HfTiMoCo (P4mm), at the lattice parameters of HfTiMoPt / GGA-PBEsol / lowest Γ-point phonon frequency excluding acoustic modes (imaginary reported as negative) 91.17 1/cm
ordered SnS₁.₅Te₀.₅ (Pm), at the lattice parameters of W₂S₃Te / r2SCAN+D3(BJ) / mean density of states in a window of roughly ±0.2 eV centred on EF 0.335 states/eV per atom
BaAgSi₆ (P4/mmm) / GGA-PBEsol / bulk modulus B 77 GPa
Mg₂Cd₃SeTe₄ (R3m) / r²SCAN / me* 0.14 m_0
MgZrZn₆ (P4/mmm) / GGA-PBEsol / mean atomic volume 16 A^3/atom
rhombohedral Al₄C₃ / HSE / formation energy per atom -0.2 eV/atom [experimental value: formation enthalpy = -207 kJ/mol (at 298 K, by solution calorimetry)]
Zn₂Hg₂SeTe₃ (P3m1), biaxially strained by -1.6% in the (101̄0) plane / HISS / computed E_gap 0.7 eV
La₃YAs₄ (Cmmm), at the lattice parameters of La₃YSb₄ / r²SCAN (remark: without LO-TO splitting) / highest phonon wavenumber at q = 0 (without LO–TO splitting) 151 1/cm
CaRhP (P6₃/mmc) / PET-OMat-S (machine-learned potential) (remark: without LO-TO splitting) / highest phonon wavenumber at q = 0 (without LO–TO splitting) 363 1/cm
TiNbC (Cm) / SevenNet-0 (machine-learned potential) / max. Γ phonon freq. (computed cell) 629.7 1/cm
AuAgCu (Imm2) / r2SCAN+D3(BJ)-ATM / mean density of states in a window of roughly ±0.2 eV centred on EF 0.255 states/eV per atom / average vF 11.62 10⁵ m/s / orientationally averaged unscreened plasma frequency 8.329 eV / orientationally averaged ρλ figure of merit 8.795 10⁻¹⁶ Ω m²
Sr2Zn3Al4Si (P-4m2) / LDA / mean density of states in a window of roughly ±0.2 eV centred on EF 0.304 states/eV per atom